First-principles data

When wurtzite GaP in P63mc is calculated with DFT-r2SCAN, the volume is 20.6 Å³ per atom. When GaP (F-43m) is measured, the volume is 20.24 Å³/atom (diffraction).
We ran DFT-HSE06 on Al1 In2 N3 in P3m1 and found that its computed band gap is 1.02 eV.
We ran DFT-r2SCAN on Ag1 Mg2 Pd1 in P4/mmm and found that its density of states within about 0.2 eV of the Fermi level is 0.328 states/eV per atom and its mean Fermi velocity is 10.05 10⁵ m/s.
We ran DFT-r2SCAN on a sheet of GeSb2Te4 (+3% biaxial strain in its plane) (remark: doubtful) and found that its electron affinity is 4.63 eV.
When SiO2 in P6322 (at 6 GPa) is calculated with DFT-PBE (remark: without LO-TO splitting), the top optical phonon is 1294 cm⁻¹. When SiO2 (P42/mnm) at ambient pressure is measured, the highest zone-centre phonon is 966.2 cm⁻¹ (Raman).
We ran DFT-PBE on N1 Nb1 Ta1 in P3m1 (uniaxially strained by -0.5% along [0001]) and found that its computed band gap is 0.00 eV.
We ran PW91 on O4 Si1 Sn1 in C2/m (remark: doubtful: it includes the strain energy of another functional's geometry) and found that its energy of formation is -2.09 eV per atom.
When C1 Ta1 Ti1 in R3m is calculated with MS2 (remark: doubtful: it includes the strain energy of another functional's geometry), the energy of formation is -0.56 eV per atom.
We ran SevenNet-l3i5 (machine-learned potential) on Ge1 Ru5 Si4 in R-3m (+3.6% [1-100]/[11-20] shear strain) and found that its energy relative to the unstrained cell is 2.984 meV/atom and its shear stress is 2.052 GPa.
When a sheet of HfS2 is calculated with DFT-PBEsol, the computed smallest direct gap is 2.011 eV.
We ran DFT-PBEsol on Mg2 O6 Ta1 Y1 in P4/mmm and found that its computed smallest direct gap is 0.526 eV.
When Mn1 Si1 Y1 in P4/nmm is calculated with DFT-PBEsol, the density is 5.372 g/cm³, the mean distance to the nearest neighbour is 2.565 Å, the lattice constant a is 3.878 Å, the lattice constant c is 7.067 Å and the mean distance from the Y site to its 8 nearest neighbours is 2.964 Å. In the lab, it shows a = 3.978, c = 7.152 Å (powder X-ray diffraction).